Experimentally, Sr2NiMoO6 (I4/m) has a formation enthalpy of -2418 kJ/mol, or -2.506 eV/atom (powder, 298.15 K, drop solution calorimetry). r2SCAN+U predicts that Sr₂NiMoO₆ (strontium nickel molybdate) (Fm3̄m) has an energy of formation of -2.5 eV per atom. DFT-r2SCAN gives NaMg(SO₄)F (C2/c) an energy of formation of -2.4 eV per atom. When UO2(SeO3) (P21/m) is measured, the formation enthalpy is -1522 kJ/mol, or -2.2535 eV/atom (298.15 K). r2SCAN+rVV10 gives UO₂(SeO₃) (uranyl selenite) (P2₁/m) an energy of formation of -2.2 eV per atom. DFT-r2SCAN gives BaHo₂O₄ (Pnma) an energy of formation of -3.6 eV per atom.